Crystal	Symmetry	measured	Method	Result
NbSi3C2Ge2	P3m1	-	MACE-MPA-0 (machine-learned potential)	lowest optical phonon at the zone centre (negative if imaginary) 42.04 cm⁻¹
wurtzite GaP	P63mc	GaP (F-43m): volume = 20.24 Å³/atom (diffraction)	LDA	volume 20.1 Å³/atom